Simulation summary

compound	symmetry	theory	result	experimental value
C40 CrSi$_2$	-	PET-OMat-S (machine-learned potential)	c$_{44}$ 134.7 GPa; VRH Poisson's ratio 0.218; longitudinal sound velocity v$_l$ (polycrystalline) 8.695 km/s; transverse acoustic velocity v$_T$ in polycrystalline form 5.222 km/s; θ$_D$^el 753.8 K	C44 149.1 GPa (single crystal), Poisson's ratio 0.16 (single crystal), Debye temperature 793 K (single crystal, from elastic constants, from the single-crystal elastic constants of Nakamura)
Al$_3$P$_3$Zr$_{10}$	P$\bar{6}$2m	SevenNet-0 (machine-learned potential)	c$_{44}$ 27.85 GPa; VRH Poisson's ratio 0.368; longitudinal sound velocity v$_l$ (polycrystalline) 4.952 km/s; transverse acoustic velocity v$_T$ in polycrystalline form 2.265 km/s; θ$_D$^el 281.1 K	-
wurtzite InAs	P63mc	PBEsol+D3(BJ)	c$_{44}$ 21.06 GPa; VRH Poisson's ratio 0.313; empirical-model Hv 3.844 GPa; longitudinal sound velocity v$_l$ (polycrystalline) 4.066 km/s; transverse acoustic velocity v$_T$ in polycrystalline form 2.121 km/s; θ$_D$^el 233.1 K	InAs (F-43m): Poisson's ratio 0.282 (isotropic average of measured elastic constants), longitudinal speed of sound 4.35 km/s, transverse speed of sound 2.35 km/s; InAs (cubic, F-43m): Debye temperature 248 K (300 K); InAs (sphalerite, F-43m): Vickers hardness 3.3 GPa
In3AlO6	R3	SevenNet-0 (machine-learned potential)	c$_{44}$ 59.83 GPa; VRH Poisson's ratio 0.323; longitudinal sound velocity v$_l$ (polycrystalline) 6.167 km/s; transverse acoustic velocity v$_T$ in polycrystalline form 3.151 km/s; θ$_D$^el 459.0 K	-
Zn5S3SeTe	R3m	MACE-MPA-0 (machine-learned potential)	c$_{44}$ 20.10 GPa; VRH Poisson's ratio 0.313; longitudinal sound velocity v$_l$ (polycrystalline) 4.401 km/s; transverse acoustic velocity v$_T$ in polycrystalline form 2.295 km/s; θ$_D$^el 270.2 K	-
CsCl-type LaMg	-	DFT-PBE	c$_{44}$ 35.69 GPa; VRH Poisson's ratio 0.254; longitudinal sound velocity v$_l$ (polycrystalline) 3.768 km/s; transverse acoustic velocity v$_T$ in polycrystalline form 2.163 km/s; θ$_D$^el 227.3 K	-
AuCuSn$_2$	P$\bar{6}$m2	PET-OMat-S (machine-learned potential)	c$_{44}$ 28.36 GPa	-
fcc Pt	-	DFT-PBEsol	c$_{44}$ 78.81 GPa; VRH Poisson's ratio 0.393; longitudinal sound velocity v$_l$ (polycrystalline) 4.158 km/s; transverse acoustic velocity v$_T$ in polycrystalline form 1.746 km/s; θ$_D$^el 238.1 K	C44 76.5 GPa (fcc), Poisson's ratio 0.39 (298 K, annealed), longitudinal speed of sound 3.96 km/s (298 K), transverse speed of sound 1730 m/s (293 K), Debye temperature 240 K (calorimetric, low-temperature limit)